{"formula": "Tl2Sb2S", "sg": "R-3m", "xc": "r²SCAN+rVV10", "shear modulus [GPa]": 11.9, "Young's modulus [GPa]": 29.8}
{"formula": "CrVO3", "sg": "R32", "case": "element: V", "xc": "PBEsol+U+V (U and V by linear response)", "band gap by PBEsol+U+V [eV]": 3.65}
{"formula": "LaV2B6", "sg": "Immm", "xc": "r2SCAN", "shear modulus [GPa]": 185, "Young's modulus [GPa]": 433}
{"formula": "U3ON2", "sg": "C2/m", "xc": "r2SCAN", "energy of formation [eV per atom]": -1.90}
{"formula": "(ClO2F)2(Cl2)(ClF3)2", "sg": "P-1", "xc": "HSE06", "computed least direct gap [eV]": 3.39}
{"formula": "LiBH4", "sg": "R3m", "xc": "PBE", "net moment [μB per atom]": 0.00}
{"formula": "Sn2P2Se6", "sg": "R-3", "measured": "Sn2P2Se6 (P21/c): volume = 25.23 Å³/atom (diffraction)", "xc": "HSE06+D3", "volume [Å³ per atom]": 25.8}
{"formula": "Sc2Ni3GeSi4", "sg": "Ibam", "xc": "r2SCAN", "shear modulus [GPa]": 64, "Young's modulus [GPa]": 169}
{"formula": "(C4H6O2)(Br2)", "sg": "P-1", "case": "gap: HSE06, wavelength: 589, thickness: 500", "xc": "r²SCAN+D4 with independent particles and HSE06's gap, at long wavelengths", "long-wave refractive index by independent particles": 1.84, "long-wave birefringence by independent particles": 0.666}
{"formula": "half-Heusler LiMgBi", "sg": "F-43m", "xc": "PBE", "density [g/cm³]": 5.01, "cohesive energy [eV/atom]": 2.31}
{"formula": "Ba2TiMoO6", "sg": "Fm-3m", "xc": "r2SCAN", "largest atomic moment [μB]": 0.82, "magnetisation [T]": 0.00, "size of the spin polarisation at Fermi level [%]": 0.0, "lead of parallel spins over the best other order [meV per magnetic atom]": -79}
{"formula": "Ba2SrCl6", "sg": "P-62m", "xc": "r²SCAN+rVV10", "computed least direct gap [eV]": 4.82}
{"formula": "MnRhO3", "sg": "R-3", "xc": "r²SCAN+U", "energy of formation [eV per atom]": -1.46}
{"formula": "Ta4W3BH", "sg": "Amm2", "xc": "r2SCAN", "volume [Å³ per atom]": 14.5}
{"formula": "RbScS2", "sg": "R-3m", "xc": "HSE06", "energy of formation [eV per atom]": -1.91}
{"formula": "VTc2O8", "sg": "C2/m", "xc": "r²SCAN+rVV10", "energy of formation [eV per atom]": -1.77}